Computed values

Q: What does DD-r2SCANH give for monoclinic AgNCO (P21/m, monoclinic)?
A: The computed band gap is 5.68 eV.

Q: What does RS-DDH+SOC give for monoclinic Pt2SnS6 (C2/m, monoclinic)?
A: The computed band gap is 1.84 eV.

Task: estimate the WC+SOC result for cubic InSc3N4 (Pm-3m, cubic) (under 1.5 GPa).
Answer: computed band gap 0.39 eV

Q: What does M06-SX give for orthorhombic Mg2Cd2SSe3 (Amm2, orthorhombic)?
A: The computed band gap is 2.67 eV.

Task: estimate the LDA result for ScBiS2 (C2/c).
Answer: computed band gap 0.00 eV

Task: estimate the HISS result for tetragonal Pd8B3C (P422, tetragonal).
Answer: computed band gap 0.00 eV

Q: What does HSE give for orthorhombic lanthanum copper oxysulfide (LaCuOS) (Cmme, orthorhombic)?
A: The computed band gap is 2.39 eV.
Experiment gives LaCuOS (tetragonal, P4/nmm) a band gap of 3.14 eV (direct).

Task: estimate the HSE12 result for orthorhombic Sn2Si2CGe3 (Amm2, orthorhombic) (under 4 GPa).
Answer: computed band gap 0.00 eV

Q: What does r²SCAN give for monoclinic SnSr2Si2 (P2/m, monoclinic)?
A: The computed band gap is 0.00 eV.

Task: estimate the HSE06+D3(BJ) result for hexagonal W2C3 (P63/mmc, hexagonal).
Answer: computed band gap 0.00 eV

Q: What does r²SCAN give for tetragonal Ag2AuSc (P4mm, tetragonal)?
A: The computed band gap is 0.00 eV.

Q: What does DD-r2SCANH give for tetragonal zircon BiVO4 (I41/amd)?
A: The computed band gap is 4.23 eV.

Task: estimate the RS-DDH result for RbSnGaF6 (P1).
Answer: computed band gap 7.57 eV

Task: estimate the r2SCAN+rVV10 result for rhombohedral InZr2S (R3m, rhombohedral).
Answer: computed band gap 0.00 eV

Q: What does HISS+SOC give for AlGeP (P3m1)?
A: The computed band gap is 1.44 eV.

Q: What does HSE give for rhombohedral HfZnN2 (R-3m, rhombohedral)?
A: The computed band gap is 2.25 eV.

Q: What does QSGW give for 1T-HfS2 (P-3m1) (+0.75% biaxial strain in the (0001) plane)?
A: The computed band gap is 2.31 eV.
Experimentally, unstrained HfS2 (1T octahedral layered, P-3m1) has a band gap of 1.96 eV.

Q: What does WC give for rhombohedral Co3IrTa2 (R-3m, rhombohedral)?
A: The computed band gap is 0.00 eV.

Task: estimate the HSE result for cubic Al2PdPt (Fm-3m, cubic).
Answer: computed band gap 0.00 eV

Q: What does evGW@r2SCAN give for Ba2SrMgS4 (P2/m)?
A: The computed band gap is 3.81 eV.

Task: estimate the LAK result for monoclinic PbZr2GeS6Se2 (Cm, monoclinic) (under 6 GPa).
Answer: computed band gap 0.64 eV

Task: estimate the HSE result for TaMo8 (I4/mmm) (+0.75% shear strain between [001] and [100]).
Answer: computed band gap 0.00 eV

Task: estimate the HSE12 result for tetragonal Zn2BC2 (I4/mmm, tetragonal).
Answer: computed band gap 0.00 eV

Task: estimate the HSE result for tetragonal GaAuNi2 (P4/mmm, tetragonal) ((001) in-plane biaxial strain of -2.4%).
Answer: computed band gap 0.00 eV

Task: estimate the GGA-PBEsol result for rhombohedral Ga3InP3Sb (R3m, rhombohedral) (lattice parameters set to InAl3P3Sb values).
Answer: computed band gap 0.00 eV

Task: estimate the HISS+SOC result for In5AlAs2Sb4 (P3m1) (remark: doubtful: so small a gap may close between the k-points).
Answer: computed band gap 0.10 eV

Task: estimate the vdW-DF3-opt1 result for La2GaTe (R-3m).
Answer: computed band gap 0.00 eV

Q: What does r²SCAN give for tetragonal Au2RbNa (P4/mmm, tetragonal)?
A: The computed band gap is 0.00 eV.

Q: What does HSE give for orthorhombic Hg3CdTe4 (Amm2, orthorhombic)?
A: The computed band gap is 0.25 eV.

Task: estimate the HSE result for rhombohedral Sn3Mg2 (R-3m, rhombohedral).
Answer: computed band gap 0.00 eV

Task: estimate the GW (G0W0@HSE06) result for trigonal PbGaIO6 (P312, trigonal) ((0001)-plane biaxial strain: +1%, cell clamped out of plane).
Answer: computed band gap 4.35 eV

Q: What does GGA-PBEsol give for tetragonal Ag2RuSc3 (P4/mmm, tetragonal) (+2% [001] uniaxial strain, lateral dimensions fixed)?
A: The computed band gap is 0.00 eV.